First-principles data

When MgAgZn<sub>4</sub>Al<sub>6</sub> (C2/m) is calculated with PET-OMAD-S (machine-learned potential) (remark: doubtful), the ΔH<sub>mix</sub> relative to MgZn<sub>2</sub>Al<sub>3</sub> (Cmmm) and AgZn<sub>2</sub>Al<sub>3</sub> (Cmmm) is 7.132 meV per atom.
We ran DFT-r2SCAN on K<sub>2</sub>YO<sub>6</sub>I (Fm-3m) and found that its unit-cell parameter a is 8.226 Å, its density is 4.654 g/cm^3 and its average distance from each atom to its closest neighbor is 2.121 Å.
When RbCrF6 (R-3) is calculated with DFT-r2SCAN, the unit-cell parameter a is 7.459 Å, the lattice constant c is 7.441 Å, the density is 3.494 g/cm^3 and the average distance from each atom to its closest neighbor is 1.915 Å.
When Ru4Al3Ge (Pmmm) is calculated with SCAN+rVV10, the atomic volume is 13.0 A^3/atom.
We ran DFT (LDA) on Mg3CdZr4Zn4 (I4mm) (remark: doubtful: it includes the strain energy of another functional's geometry) and found that its ΔH<sub>mix</sub> relative to MgZrZn (P4/nmm) and CdZrZn (P4/nmm) is -21.56 meV per atom.
We ran DFT-r2SCAN on dreyerite (BiVO<sub>4</sub>) (uniaxial [001] strain of +4.5%) and found that its atomic volume is 14.6 A^3/atom. Experiment gives unstrained BiVO4 (I41/amd) a volume of 14.63 Å³/atom (diffraction).
We ran GLLB-SC on InAlPAs (R3m) and found that its theoretical direct band gap is 2.241 eV.
When EuMn2Bi2 (P-3m1) is calculated with DFT-PBEsol (remark: not the ground state; without LO-TO splitting), the top zone-centre optical mode is 175 cm⁻¹.
When PdIn2 (I4/mcm) is calculated with vdW-DF3-opt2 (remark: doubtful), the DOS within ~0.2 eV of E<sub>F</sub> is 0.387 states/eV per atom.
We ran DFT-r2SCAN on HgSiF6 (R-3) and found that its atomic volume is 12.5 A^3/atom.
We ran DFT-r2SCAN on BaIrBr6 (R-3m) and found that its ΔH<sub>f</sub> is -1.22 eV/atom.
We ran PBEsol+U on SrNiF<sub>6</sub> (R-3) and found that its atomic volume is 13.7 A^3/atom. In experiments on SrNiF6 (R-3m), the volume is 12.02 Å³/atom (diffraction).
When Hf2GeS4Se2 (Cm) is calculated with rVV10, the wavenumber of the lowest-lying optical phonon at the Brillouin zone centre (negative if imaginary) is -53.62 cm⁻¹.
We ran DFT-r2SCAN on Bi<sub>4</sub>S<sub>5</sub>Te (C2/m) (remark: doubtful) and found that its reciprocal of the direction-averaged inverse hole effective mass is 0.405 m0.
When CGe2Si5 (P3m1) is calculated with DFT-PBEsol (remark: without LO-TO splitting), the top zone-centre optical mode is 627 cm⁻¹.
We ran HSE06+D3 on WCl<sub>6</sub> (R-3) and found that its theoretical band-gap energy is 2.78 eV.
When Mg<sub>3</sub>Zn<sub>2</sub>Se<sub>5</sub> (I-4m2) (uniaxial [110] strain of +2%) is calculated with DFT-r2SCAN, the wavenumber of the lowest-lying optical phonon at the Brillouin zone centre (negative if imaginary) is 50.77 cm⁻¹, the average high-frequency dielectric constant is 5.003 and the static refractive index n(0) averaged over directions is 2.237.
We ran DFT-HSE06 on In<sub>2</sub>Al<sub>3</sub>P<sub>4</sub>Sb (R3m) and found that its atomic volume is 24.2 A^3/atom.
We ran DFT-PBEsol on defect chalcopyrite CdAl2S4 (I-4) and found that its atomic volume is 22.1 A^3/atom. In experiments on CdAl2S4 (I-4), the volume is 22.82 Å³/atom (diffraction).
When scheelite-type BaWO<sub>4</sub> (I4<sub>1</sub>/a) is calculated with DFT-r2SCAN, the max. Γ phonon freq. (computed cell) is 937.7 cm⁻¹.
We ran r2SCAN+D3(BJ)-ATM on Ag<sub>2</sub>ZnSiO<sub>4</sub> (Pc) (uniaxial [001] strain of +0.5%) and found that its atomic volume is 12.9 A^3/atom. When unstrained Ag2ZnSiO4 (Pc) is measured, the volume is 12.98 Å³/atom (diffraction).
We ran DFT-PBEsol on hexagonal ZnS (+2.25% [0001]/[11-20] shear strain) and found that its theoretical direct band gap is 2.132 eV. Experiment gives unstrained ZnS (2H, P63mc) a band gap of 3.91 eV (2 K, gap at Gamma).
We ran DFT-r2SCAN on LaAg<sub>4</sub>Si<sub>2</sub> (I4/mmm) and found that its ΔH<sub>f</sub> is 0.03 eV/atom.
We ran PET-OMat-S (machine-learned potential) on K2Li2SeTe (P4mm) and found that its bulk elastic modulus is 21 GPa.
We ran rVV10 on HfVSe<sub>2</sub>Te<sub>2</sub> (P-6m2) and found that its wavenumber of the lowest-lying optical phonon at the Brillouin zone centre (negative if imaginary) is 16.72 cm⁻¹.
When La<sub>2</sub>YTi (Pmmm) is calculated with DFT-r2SCAN, the atomic volume is 30.3 A^3/atom.
When Al<sub>2</sub>GaBAs<sub>4</sub> (Pmm2) is calculated with PBEsol+D4 (remark: doubtful), the m<sub>e</sub>* is 0.21 m0.
When Cd<sub>2</sub>Zn<sub>3</sub>Se<sub>3</sub>Te<sub>2</sub> (R3m) (-0.5% biaxial strain parallel to (11-20)) is calculated with HISS+SOC, the atomic volume is 27.1 A^3/atom.
We ran r2SCAN+D3(BJ)-ATM on Rh<sub>2</sub>PdZn<sub>3</sub> (P4/mmm) (-0.5% biaxial strain parallel to (100)) and found that its DOS within ~0.2 eV of E<sub>F</sub> is 0.359 states/eV per atom, its ΔE vs. the undeformed cell is 0.456 meV per atom and its avg. in-plane stress (+ = tension) is -1.084 GPa.
When SnSi6C (P-42m) is calculated with BLYP, the C<sub>44</sub> is 62.12 GPa, the isotropic Poisson ratio (VRH) is 0.210, the H<sub>V</sub> (empirical estimate) is 8.377 GPa, the polycrystalline longitudinal elastic wave velocity v<sub>l</sub> is 6.961 km/s, the transverse elastic wave velocity in the polycrystal is 4.215 km/s and the Θ<sub>D</sub> (elastic) is 511.9 K.
When Ta<sub>2</sub>V<sub>2</sub>CN<sub>3</sub> (P3m1) is calculated with DFT-r2SCAN, the bulk resistivity at room temperature is 32.6 μΩ cm.
When Ba<sub>3</sub>P<sub>2</sub> (P-3m1) is calculated with DFT-HSE06, the theoretical direct band gap is 1.091 eV.